r2SCAN+D3(BJ)-ATM gives a (010)-oriented surface of Mg$_{3}$Cd$_{2}$O$_{5}$ (magnesium cadmium oxide) (Immm) (4.4 Å film) a surface energy of 1.00 J/m^2.

PET-OMat-S (machine-learned potential) gives Ag$_{2}$Cl$_{2}$CsI (P2$_{1}$/m) an enthalpy of formation of -1.05 eV/atom.

WC gives SSeTi (P$\bar{3}$m1) a near-Fermi-level density of states (DOS, window half-width ≈ 0.4 eV) of 0.303 states/eV per atom.

vdW-DF gives the double perovskite Ba$_{2}$CaMoO$_{6}$ (110) surface (6.0 Å film) a valence band maximum below the vacuum level of 4.60 eV.

r2SCAN meta-GGA gives a neutral O self-interstitial in tetragonal OSZr (24-atom cell) a max. displacement of host atoms of 0.493 Å.

DFT (PBE) gives an As substitutional on O in cubic BaO$_{3}$Zr (Pm$\bar{3}$m) (8.33% As) a calculated maximum gap around the Fermi energy of 2.119 eV and a calculated ε(lowest unoccupied) − ε(highest occupied) of 0.000 eV. Experimentally, undoped BaO3Zr (perovskite, Pm-3m) has a band gap of 5.0 eV (powder, optical spectroscopy).

DFT (PBEsol) gives As substituting for S (next to 2 Sn and 1 Ti) in TiSn3S8 (R-3m) (1 in 16) a lattice parameter a of 7.291 Å, a c-axis lattice parameter of 17.49 Å, an average distance from the dopant site to its 3 nearest neighbors of 2.725 Å and a change in average atomic volume of 1.573 %.

r2SCAN meta-GGA gives a sheet of Bi2Sb4Se3Te6 (C2/m) (2 layers) a valence band maximum below the vacuum level of 4.97 eV.

PET-OMat-S (machine-learned potential) predicts that a (11$\bar{2}$0)-oriented surface of InGaAs$_{2}$ (indium gallium arsenide) (P3m1) (8.4 Å film) has a surface energy of 0.39 J/m^2.

DFT-LDA gives the intermetallic IrMn (110) surface (P4/mmm) (9.2 Å film) (remark: doubtful) a near-Fermi-level density of states (DOS, window half-width ≈ 0.2 eV) of 1.160 states/eV per atom, a spin polarization near E$_{F}$ of -1.27 % and a maximum site-projected spin moment of 3.181 Bohr magnetons.

MEAM (force field) gives the (010) surface of MnFe2Co (Cmmm) (3.9 Å film) a surface energy of 2.06 J/m^2.

PBE0@PBE predicts that K$_{4}$ZnAs$_{2}$ (potassium zinc arsenide) (R$\bar{3}$m) has a calculated E$_{g}$ of 2.00 eV.

DFT (PBEsol) predicts that the intermetallic MnCo (11$\bar{2}$0) surface (P$\bar{6}$m2) (6.1 Å film) (remark: doubtful) has a work function of 4.15 eV.

r2SCAN+rVV10 gives N replacing O (site 6 of 8) in W2TiMoO8 (Cm) (N doping level: 6.25%) a near-Fermi-level density of states (DOS, window half-width ≈ 0.4 eV) of 0.201 states/eV per atom.

PBE+D3(BJ) gives a 2D slab of In$_{3}$GaSe$_{4}$ (indium gallium selenide) (Pm) (2 layers) (remark: doubtful) a conduction band minimum below the vacuum level of 4.60 eV.

r2SCAN meta-GGA gives a 2D slab of Al$_{2}$GaSSe$_{2}$ a conduction band minimum below the vacuum level of 3.75 eV.

DFT (PBEsol) gives a neutral H interstitial in TaNbN (P3m1) (27-atom cell) a near-Fermi-level density of states (DOS, window half-width ≈ 0.4 eV) of 0.401 states/eV per atom.

r2SCAN meta-GGA predicts that a (001)-oriented surface of HfZrO$_{4}$ (hafnium zirconium oxide) (P2$_{1}$) (10.5 Å film) has a valence band maximum below the vacuum level of 3.89 eV.

r2SCAN meta-GGA predicts that a (100)-oriented surface of FeMoAs$_{2}$ (iron molybdenum arsenide) (Pmn2$_{1}$) (10.0 Å film) has a work function of 4.54 eV.

r2SCAN+D3(BJ) predicts that the (0001) surface of beta-Si3N4 (P63/m) (4.4 Å film) (remark: doubtful: it includes the strain energy of another functional's geometry) has a surface energy of 3.37 J/m^2. Experiment gives Si3N4 (phase not stated) a mean surface energy of 1.8 J/m² (powder, clean, not oxidised).

DFT (PBE) predicts that a (100)-oriented surface of KMnP (potassium manganese phosphide) (P4/nmm) (9.5 Å film) (remark: not the ground state) has an average distance from each atom to its closest neighbor of 2.589 Å, a film thickness measured between the outermost atomic centers of 8.218 Å and a minimum atomic pair distance r$_{min}$ of 2.207 Å.

DFT (PBEsol) gives a neutral Se vacancy in Pb3S2Se (P-3m1) (36-atom cell, from the pure elements) a formation energy E$_{f}$ of 2.07 eV.

WC gives the (110) surface of rock-salt ZrN (Fm-3m) (11.4 Å film) a near-Fermi-level density of states (DOS, window half-width ≈ 0.2 eV) of 0.415 states/eV per atom.

DFT-LDA predicts that a (10$\bar{1}$1)-oriented surface of PdCo$_{2}$Si$_{6}$ (palladium cobalt silicide) (P$\bar{3}$m1) (6.2 Å film) has an average distance from each atom to its closest neighbor of 2.275 Å, a film thickness measured between the outermost atomic centers of 4.659 Å and a minimum atomic pair distance r$_{min}$ of 2.218 Å.